DFT results

YNi2B2C (yttrium nickel borocarbide) (I4/mmm, tetragonal), (001)-plane biaxial strain: -2% by GGA-PBE -> lattice constant a 3.473 Å, lattice constant c 10.61 Å, density 6.224 g/cm³, mean distance to the nearest neighbour 1.853 Å, shortest distance from Y to its first shell of neighbours 2.456 Å, longest distance from Y to its first shell of neighbours 2.456 Å; vs experimental value: unstrained YNi2B2C (I4/mmm): a = 3.533 Å (diffraction)
NaH (Fm-3m) by GGA-PBEsol -> electron effective mass 0.46 electron masses
In1 N3 Sc2 (I4/mmm, tetragonal), uniaxial [110] strain of -0.75% by r²SCAN -> lattice constant a 3.214 Å, lattice constant c 13.78 Å, density 5.758 g/cm³, mean distance to the nearest neighbour 2.233 Å, shortest distance from Sc to its first shell of neighbours 2.219 Å, longest distance from Sc to its first shell of neighbours 2.314 Å
C1 Mo1 N1 Zr1 (P3m1, trigonal) by LDA -> lattice constant a 2.999 Å, lattice constant c 5.511 Å, density 8.246 g/cm³, mean distance to the nearest neighbour 2.178 Å
Ge1 Sb2 Te7 Y2 (P3m1, trigonal) by GLLB-SC -> theoretical smallest direct gap 0.986 eV
O6 Sn1 Sr2 Ti1 (Pmm2, orthorhombic) by GGA-PBE (remark: doubtful) -> hole mass (harmonic mean over directions) 1.172 m_e
Ag1 F2 Na1 (R-3m, rhombohedral) by GGA-PBEsol -> electron effective mass 0.53 electron masses
S1 Se1 V1 (P3m1, trigonal) by PBE+D3(BJ) -> density of states within about 0.2 eV of the Fermi level 0.636 states/eV per atom, spin polarisation near the Fermi level -0.75 %, largest spin moment on one atom 0.470 μB